First-principles data

* orthorhombic Na₄SbTaAs₄ (space group I222): MS2 (remark: doubtful: it includes the strain energy of another functional's geometry) heat of formation -0.3 eV per atom
* In2PAs (space group P3m1), P3m1 order with 12% unlike pairs: PBEsol ρ 5.198 g/cm³, mean nearest-neighbor separation 2.581 Å, a 4.222 Å, unit cell dimension c 27.77 Å
* SnO (space group Cmc21), at 1 GPa: LDA electron band mass 0.26 m_e
* tetragonal Pb₂ZrSnO₆ (space group P4/mmm): PBE heat of formation -1.8 eV per atom
* Mn3Ni5 (space group Im-3m): MEAM (force field) frequency of the lowest Γ-point optical mode (negative values denote imaginary frequencies) -87.05 cm⁻¹
* Sr2ZrSnO6 (space group P4/m): rigid-ion Morse (force field) elastic constant C44 85.80 GPa
* monoclinic Sc₃InN₄ (space group C2/c): PBEsol heat of formation -1.5 eV per atom
* hexagonal ThCoPb (space group P-62m): PET-OMat-S (machine-learned potential) mean atomic volume 22 Å^3/atom
* wurtzite AlP: GFN1-xTB (tight binding) elastic constant C44 30.60 GPa, Poisson's ratio (Hill) 0.272, Vickers hardness (empirical model) 5.583 GPa, v_L (polycrystal) 7.267 km/s, aggregate shear-wave velocity V_S 4.065 km/s, Debye characteristic temperature from elastic data 484.4 K; vs measured: AlP (F-43m): Debye temperature 687 K (300 K); AlP (zincblende, F-43m): Vickers hardness 9.4 GPa
* 1T-PdTe₂, under 8 GPa pressure: LAK mean atomic volume 24 Å^3/atom; vs measured: PdTe2 (P-3m1) at ambient pressure: volume 23.90 Å³/atom (113 K, diffraction)
* rhombohedral LiAuTa₂O₆ (space group R3), in the LiAgTa₂O₆ lattice: PBE (remark: doubtful) direction-averaged hole mass m_h (harmonic mean) 1.576 m_e
* KBi2 (space group Fd-3m): WC (remark: doubtful: the k-mesh, or the interpolation on it, may be too coarse) electronic density of states near the Fermi level (within about 0.2 eV) 0.630 states/eV per atom
* trigonal TaVN₂ (space group P3m1): PBE ρ 9.077 g/cm³, mean nearest-neighbor separation 1.950 Å, a 3.304 Å, unit cell dimension c 10.06 Å, V-site bond length averaged over the 4 nearest neighbours 1.944 Å
* rhombohedral BiFeO₃, under biaxial strain of -1.2% in the (0001) plane: PBEsol magnetic moment 0.0 μB per atom; vs measured: BiFeO3 (perovskite): saturation moment per atom 0.01 μB (in a saturating field, 5 K, weak ferromagnetism of canted antiferromagnet, epitaxial film, SQUID magnetometry)
* cubic FeGa₄ (space group Im-3m): MACE-MPA-0 (machine-learned potential) Poisson's ratio (Hill) 0.220, v_L (polycrystal) 5.157 km/s, aggregate shear-wave velocity V_S 3.091 km/s, Debye characteristic temperature from elastic data 398.4 K
* orthorhombic Tl₄HgVO₅ (space group Cmcm): PBE+U magnetic moment 0.0 μB per atom